Simulation summary

[LDA] K2Na2SSe (space group P4mm), Te substituting for S, 1 in 4: calculated maximum gap around the Fermi energy = 1.889 eV, calculated electronic gap between occupied and empty levels = 1.889 eV
[TASK] TaV₄Mo₅ (space group #123): electronic DOS in a window of about ±0.2 eV centered on the Fermi energy = 0.717 states/eV per atom
[optB88-vdW] CrB-type NbB (space group Cmcm), (100) surface, 9.8 Å film: electronic DOS in a window of about ±0.2 eV centered on the Fermi energy = 0.509 states/eV per atom
[LDA] CaSb2O4 (space group C2/m), sheet, 1 layer: hole conductivity effective mass (directional harmonic mean) = 1.029 m0
[r2SCAN] FeRu₂Sn₃ (space group #74) (remark: doubtful: it includes the strain energy of another functional's geometry): formation energy referenced to the P6/mmm phases of FeSn and RuSn = -133.0 meV/atom
[SevenNet-l3i5 (machine-learned potential)] SnGe₇Se₃Te₅ (space group #6), point defect P_Te (site 2 of 5), 1 in 10: substitution energy = 0.46 eV
[HSE06] Sr₅Cu₃ (space group #69), neutral point defect V_Sr (4-fold site), 32-atom cell, Cu-rich (remark: doubtful: it includes the strain energy of another functional's geometry): E_form = 0.31 eV
[r2SCAN+rVV10] Ba₂In₂O₅ (space group #15): calculated maximum gap around the Fermi energy = 1.296 eV, calculated electronic gap between occupied and empty levels = 1.296 eV [experimental value: Ba2In2O5 (Ima2): optical gap 2.94 eV (at an unstated temperature, by diffuse reflectance spectroscopy, on a polycrystal)]
[HSE06+D3(BJ)] Hf₃Ti₂S₅Se₅ (space group #8): calculated smallest valence-to-conduction band gap at the same k-point = 0.706 eV
[PBEsol] ordered Mg₀.₇₅Cd₀.₂₅F₂ (space group #65): lattice parameter a = 6.685 Å, lattice parameter b = 6.769 Å, cell length c = 6.350 Å
[PBEsol+DMFT] Co3Ni3Cu (space group P63/m): highest long-lived on-site d-electron moment in the paramagnetic (PM) phase = 1.071 μB, highest instantaneous on-site magnetic moment of the d electrons = 1.681 μB, mass enhancement m*/m = 2.645
[HSE06] ScRhCu₄ (space group #216), neutral point defect Sc_Rh, 24-atom cell: electronic DOS in a window of about ±0.4 eV centered on the Fermi energy = 0.472 states/eV per atom
[LDA] WRu3Al2 (space group P4/mmm): electronic DOS in a window of about ±0.2 eV centered on the Fermi energy = 0.556 states/eV per atom
[r2SCAN+D3(BJ)] GaAlSeS (space group #164), ultrathin sheet, 1 layer: cleaving energy = 0.26 J/m^2
[r2SCAN] CaHfO3 (space group R-3), (11-20) surface, 5.5 Å film: surface energy = 1.32 J/m^2
[HSE06] CoNi₅ (space group #187), (112̄0)-oriented surface, 6.1 Å film (remark: doubtful: the run may have ended in a false, metastable or unconverged electronic or spin state): work function Φ = 4.27 eV